We ran vdW-DF-C09 on trigonal HfSiCSn [P3m1] (lattice fixed to that of GeSiCSn) and found that its calculated VBM–CBM gap is 0.00 eV. We ran SCAN on hexagonal Cs2Pt [P63/mmc] and found that its calculated VBM–CBM gap is 2.03 eV. When cubic Li2O [Pn-3m] is calculated with RPBE, the calculated VBM–CBM gap is 2.67 eV. In experiments on Li2O (Fm-3m), the band gap is 8.0 eV (single crystal). When monoclinic YGa2AlN4 [Pm] ((001)-plane biaxial strain: +1.6%, cell clamped out of plane) is calculated with HSE06@PBE, the calculated VBM–CBM gap is 2.40 eV. We ran DFT (PBEsol) on tetragonal RbBi [P4/mmm] and found that its calculated VBM–CBM gap is 0.00 eV. We ran PW91 on fluorite SiO2 and found that its calculated VBM–CBM gap is 1.95 eV. Experiment gives SiO2 (amorphous, fused silica) a band gap of 9.0 eV (298 K). When orthorhombic ordered Hf0.25Ti0.75O2 [Cmmm] ((100) in-plane biaxial strain of +3%) is calculated with hybrid DFT (HSE06), the calculated VBM–CBM gap is 3.31 eV. We ran DFT-LDA on trigonal InGa2AsSb2 [P3m1] and found that its calculated VBM–CBM gap is 0.00 eV. We ran SCAN on rhombohedral perovskite AlLaO3 (lattice fixed to that of AlInO3) and found that its calculated VBM–CBM gap is 3.96 eV. As measured, unstrained AlLaO3 (R-3c) has a band gap of 5.6 eV (single crystal, optical measurement). We ran DFT-LDA on monoclinic Mg4AuBi2Sb3 [Pm] (uniaxial strain ∥ [100]: -1.2%) and found that its calculated VBM–CBM gap is 0.00 eV. We ran GW (G₀W₀@PBEsol) on zinc-blende GeC [F-43m] (-0.75% biaxial strain in the (110) plane) and found that its calculated VBM–CBM gap is 2.21 eV. We ran RPBE on rhombohedral ScVC2 [R-3m] ((10-10) in-plane biaxial strain of -2.4%) and found that its calculated VBM–CBM gap is 0.00 eV. When orthorhombic CdZnSnO4 [Pmc21] is calculated with DFT (PBE), the calculated VBM–CBM gap is 0.54 eV. We ran DFT (PBEsol) on cubic HoAuSn [F-43m] and found that its calculated VBM–CBM gap is 0.00 eV. We ran HSEsol on monoclinic Y2TaPO8 [Cm] and found that its calculated VBM–CBM gap is 4.25 eV. We ran GW (G₀W₀@PBEsol) on MgZnO2 [P3m1] (+3% uniaxial strain along [0001]) and found that its calculated VBM–CBM gap is 3.49 eV. In experiments on Mg0.5Zn0.5O (alloy), the band gap is 4.5 eV (film, metastable solid solution). We ran DFT-LDA on tetragonal Fe2ZrSi2 [I4/mmm] ((001) in-plane biaxial strain of +1.2%) and found that its calculated VBM–CBM gap is 0.00 eV. When rhombohedral ScIn2GaO6 [R3] is calculated with DFT (PBE), the calculated VBM–CBM gap is 2.20 eV. When cubic Pt3Ga7 [Im-3m] is calculated with DFT (r2SCAN), the calculated VBM–CBM gap is 0.00 eV. When rhombohedral AgLiTaNbO6 [R3] (uniaxial strain ∥ [0001]: +2%) is calculated with DFT (r2SCAN), the calculated VBM–CBM gap is 2.57 eV. When tetragonal MgSnO2 [P4mm] (pressurized to 1 GPa) is calculated with HSE06+D3(BJ), the calculated VBM–CBM gap is 2.07 eV. We ran AM05 on cubic Cs2NaAlF6 [Fm-3m] and found that its calculated VBM–CBM gap is 7.55 eV. We ran HSE06@PBE on cubic ordered Mg0.75Zn0.25O [Pm-3m] (uniaxial strain ∥ [110]: -0.5%) and found that its calculated VBM–CBM gap is 4.00 eV. We ran vdW-DF on rhombohedral Sn3PtS8 [R-3m] ((0001) in-plane biaxial strain of +1.6%) and found that its calculated VBM–CBM gap is 0.92 eV. When monoclinic ordered Ge1.5Si1.5N4 [Pm] (uniaxial strain ∥ [100]: -1.5%) is calculated with HSE06@PBE, the calculated VBM–CBM gap is 4.86 eV. We ran DFT (r2SCAN) on WMoTe4 [P-6m2] and found that its calculated VBM–CBM gap is 0.85 eV. When tetragonal Ta3Ga2 [P4/mbm] is calculated with DFT (PBEsol), the calculated VBM–CBM gap is 0.00 eV. We ran HSE06@PBE on orthorhombic ordered Ta1.5Nb0.5O5 [Pmm2] and found that its calculated VBM–CBM gap is 3.64 eV. When CoNiAl2 [P2/m] (+0.75% biaxial strain in the (010) plane) is calculated with DFT (PBE), the calculated VBM–CBM gap is 0.00 eV. We ran hybrid DFT (HSE06) on orthorhombic TiSi2O6 [C222] and found that its calculated VBM–CBM gap is 6.03 eV. We ran DFT-LDA on monoclinic ordered MnS0.5Se0.5 [C2/m] (+1.6% strain along [001], no Poisson relaxation) (remark: doubtful: the gap is so narrow that the bands may be crossed or inverted) and found that its calculated VBM–CBM gap is 0.05 eV. We ran DFT (PBE) on zinc-blende ZnS [F-43m] (applied [001]–[110] shear of +3.6%) and found that its calculated VBM–CBM gap is 1.91 eV. Experiment gives unstrained ZnS (β, F-43m) a band gap of 3.6 eV (0 K).